Calculated properties

Task: estimate the r2SCAN result for CdHg3Se7Zn3 (R3m, #160).
Answer: density 6.557 g/cm³, mean distance to the nearest neighbour 2.541 Å, lattice constant a 4.197 Å, lattice constant c 72.89 Å and mean distance from the Se site to its 4 nearest neighbours 2.585 Å

Q: What does r2SCAN give for In2PbFeCl6 (R-3)?
A: The density is 4.152 g/cm³, the mean distance to the nearest neighbour is 2.649 Å, the lattice constant a is 7.578 Å, the lattice constant c is 17.02 Å and the mean distance from the Fe site to its 6 nearest neighbours is 2.466 Å.

Q: What does r2SCAN+rVV10 give for MoSe10Sn2Zr2 (P3m1, #156)?
A: The density is 5.806 g/cm³, the mean distance to the nearest neighbour is 2.671 Å, the lattice constant a is 3.735 Å, the lattice constant c is 30.91 Å and the mean distance from the Mo site to its 6 nearest neighbours is 2.612 Å.

Task: estimate the r2SCAN result for Zr3TiS (Pm-3m).
Answer: density 5.278 g/cm³, mean distance to the nearest neighbour 2.604 Å, lattice constant a 4.809 Å and mean distance from the S site to its 6 nearest neighbours 2.405 Å

Task: estimate the r2SCAN result for Fe3Si (Fm-3m).
Answer: density 7.316 g/cm³, mean distance to the nearest neighbour 2.434 Å, lattice constant a 5.621 Å and mean distance from the Fe site to its 8 nearest neighbours 2.434 Å
In experiments on it, the density is 7.24 g/cm³ (X-ray) and a = 5.64 Å.

Task: estimate the r2SCAN result for HgPbSe2 (P4/mmm, #123).
Answer: density 8.842 g/cm³, mean distance to the nearest neighbour 2.974 Å, lattice constant a 4.226 Å, lattice constant c 5.948 Å and mean distance from the Hg site to its 6 nearest neighbours 2.984 Å

Task: estimate the r2SCAN result for Pt10TaTi (Pmmm, #47) (remark: doubtful).
Answer: density 19.58 g/cm³

Task: estimate the r2SCAN result for tantalum monophosphide (P6_3/mmc, #194).
Answer: density 9.210 g/cm³, mean distance to the nearest neighbour 2.437 Å, lattice constant a 4.221 Å, lattice constant c 4.952 Å and mean distance from the P site to its 5 nearest neighbours 2.453 Å
Measurements on TaP (I41md) find a density of 11.1 g/cm³ (given as specific gravity).

Task: estimate the r2SCAN result for RuSiZr (Pnma, #62).
Answer: density 7.559 g/cm³, mean distance to the nearest neighbour 2.569 Å, lattice constant a 6.510 Å, lattice constant b 4.095 Å, lattice constant c 7.265 Å and mean distance from the Zr site to its 16 nearest neighbours 3.074 Å

Q: What does r2SCAN give for CdHgSSe (Ima2)?
A: The density is 6.401 g/cm³, the mean distance to the nearest neighbour is 2.588 Å, the lattice constant a is 8.539 Å, the lattice constant b is 8.529 Å and the lattice constant c is 12.08 Å.

Task: estimate the r2SCAN+rVV10 result for Ti5Se6 (R-3m).
Answer: density 5.634 g/cm³, mean distance to the nearest neighbour 2.560 Å, lattice constant a 3.653 Å, lattice constant c 54.55 Å and mean distance from the Ti site to its 6 nearest neighbours 2.598 Å

Task: estimate the PBEsol result for AsTeU (P4/nmm, #129).
Answer: density 10.21 g/cm³, mean distance to the nearest neighbour 2.968 Å, lattice constant a 4.075 Å, lattice constant c 8.632 Å and mean distance from the Te site to its 5 nearest neighbours 3.115 Å
Experiment gives AsTeU (P4/nmm) a = 4.167, c = 8.764 Å (diffraction). Experiment gives AsTeU (UGeTe type, I4/mmm) a density of 9.836 g/cm³ (X-ray diffraction).

Task: estimate the r2SCAN+D3(BJ) result for Mo3S8Ta (Imm2, #44).
Answer: density 5.512 g/cm³, mean distance to the nearest neighbour 2.411 Å, lattice constant a 3.213 Å, lattice constant b 24.42 Å, lattice constant c 5.569 Å and mean distance from the Ta site to its 6 nearest neighbours 2.434 Å

Task: estimate the PBEsol result for AlAuCdTe3 (Cm, #8).
Answer: density 6.395 g/cm³, mean distance to the nearest neighbour 2.668 Å, lattice constant a 14.69 Å, lattice constant b 4.458 Å, lattice constant c 6.314 Å and β of the conventional cell 115.4 °

Task: estimate the r2SCAN result for NiPdSiSr (R3m, #160).
Answer: density 5.873 g/cm³, mean distance to the nearest neighbour 2.591 Å, lattice constant a 4.142 Å, lattice constant c 16.03 Å and mean distance from the Pd site to its 6 nearest neighbours 2.499 Å

Task: estimate the PBEsol result for CsH4RbSr (Cmcm, #63).
Answer: density 3.031 g/cm³, mean distance to the nearest neighbour 2.540 Å, lattice constant a 6.689 Å, lattice constant b 15.18 Å, lattice constant c 6.691 Å and mean distance from the Sr site to its 6 nearest neighbours 2.393 Å

Task: estimate the r2SCAN+D3(BJ) result for elemental chlorine (P2_1/c, #14).
Answer: density 2.189 g/cm³ and β of the conventional cell 116.5 °
In experiments on Cl2 (solid, Cmce), the density is 2.03 g/cm³ (solid state).

Task: estimate the r2SCAN result for Al4Ni2Ru (R3m, #160).
Answer: density 5.755 g/cm³, mean distance to the nearest neighbour 2.475 Å, lattice constant a 2.761 Å, lattice constant c 42.80 Å and mean distance from the Ru site to its 12 nearest neighbours 2.665 Å

Q: What does r2SCAN give for GeSSnTe (P4/mmm, #123)?
A: The density is 5.525 g/cm³, the mean distance to the nearest neighbour is 2.922 Å, the lattice constant a is 4.249 Å, the lattice constant c is 5.843 Å and the mean distance from the Ge site to its 6 nearest neighbours is 2.977 Å.

Q: What does HSE06 give for MgMo2O8Pb (I-4, #82)?
A: The density is 5.824 g/cm³, the mean distance to the nearest neighbour is 1.884 Å, the lattice constant a is 5.242 Å, the lattice constant c is 11.44 Å and the mean distance from the Mg site to its 8 nearest neighbours is 2.394 Å.

Q: What does PBEsol give for Co4GeMo2PtSi4 (I4mm, #107)?
A: The density is 9.260 g/cm³, the mean distance to the nearest neighbour is 2.420 Å, the lattice constant a is 3.948 Å, the lattice constant c is 18.58 Å and the mean distance from the Mo site to its 13 nearest neighbours is 2.739 Å.

Q: What does r2SCAN give for MgTaCu4 (F-43m) (-0.75% biaxial strain in the (001) plane)?
A: The density is 9.438 g/cm³, the mean distance to the nearest neighbour is 2.554 Å, the shortest distance from Ta to its first shell of neighbours is 2.835 Å, the longest distance from Ta to its first shell of neighbours is 2.972 Å and the strain normal to the (001) plane is 0.788 %.

Q: What does r2SCAN+rVV10 give for PtS4Te4Ti3 (P2/m, #10)?
A: The density is 5.618 g/cm³, the mean distance to the nearest neighbour is 2.539 Å, the lattice constant a is 6.462 Å, the lattice constant b is 3.602 Å, the lattice constant c is 12.42 Å and the β of the conventional cell is 91.99 °.

Q: What does r2SCAN give for GeInSb (R3m, #160)?
A: The density is 6.483 g/cm³, the mean distance to the nearest neighbour is 2.845 Å, the lattice constant a is 4.050 Å, the lattice constant c is 33.45 Å and the mean distance from the Ge site to its 6 nearest neighbours is 2.887 Å.

Task: estimate the r2SCAN result for Cu2MgTe4Ti (Pmm2, #25).
Answer: density 5.108 g/cm³ and mean distance to the nearest neighbour 2.601 Å

Q: What does PBEsol give for plutonium dodecaboride (Fm-3m, #225) (+1% uniaxial strain along [001])?
A: The density is 6.047 g/cm³, the mean distance to the nearest neighbour is 1.782 Å, the shortest distance from B to its first shell of neighbours is 1.700 Å, the longest distance from B to its first shell of neighbours is 1.779 Å and the mean transverse strain is -0.185 %.
In the lab, unstrained PuB12 (fcc, Fm-3m) shows a density of 5.842 g/cm³.

Task: estimate the PBEsol result for Pd5Sr (F-43m, #216).
Answer: density 9.820 g/cm³, mean distance to the nearest neighbour 2.789 Å, lattice constant a 7.484 Å and mean distance from the Pd site to its first shell of neighbours 2.842 Å
As measured, Pd5Sr (Cu5Ca type, P6/mmm) has a density of 9.266 g/cm³.

Q: What does r2SCAN give for GaHgIr2 (P4_2/mmc, #131)?
A: The density is 17.37 g/cm³, the mean distance to the nearest neighbour is 2.662 Å, the lattice constant a is 6.383 Å and the lattice constant c is 6.146 Å.

Q: What does r2SCAN give for Ta2MoRu8Ni (P3m1)?
A: The density is 12.57 g/cm³, the mean distance to the nearest neighbour is 2.591 Å, the lattice constant a is 5.015 Å, the lattice constant c is 8.038 Å and the mean distance from the Ru site to its first shell of neighbours is 2.736 Å.

Q: What does r2SCAN give for Cl6InTl (R-3, #148)?
A: The density is 4.318 g/cm³, the mean distance to the nearest neighbour is 2.550 Å, the lattice constant a is 6.361 Å, the lattice constant c is 17.52 Å and the mean distance from the Cl site to its 2 nearest neighbours is 2.582 Å.

Q: What does PBEsol give for CoNi4Pt (C2/m, #12)?
A: The density is 12.02 g/cm³, the mean distance to the nearest neighbour is 2.461 Å, the lattice constant a is 7.925 Å, the lattice constant b is 3.555 Å, the lattice constant c is 5.056 Å and the β of the conventional cell is 108.5 °.

Q: What does r2SCAN give for Ca2Pt4Si3Ta (P-4m2, #115)?
A: The density is 10.38 g/cm³, the mean distance to the nearest neighbour is 2.589 Å, the lattice constant a is 4.136 Å, the lattice constant c is 10.53 Å and the mean distance from the Pt site to its first shell of neighbours is 2.505 Å.